LiBaZr2F11 (I4/m): calculated and measured properties

Volume: calculated: r2SCAN meta-GGA 12.56 Å³/atom | expt.: 12.59 Å³/atom (293 K, diffraction)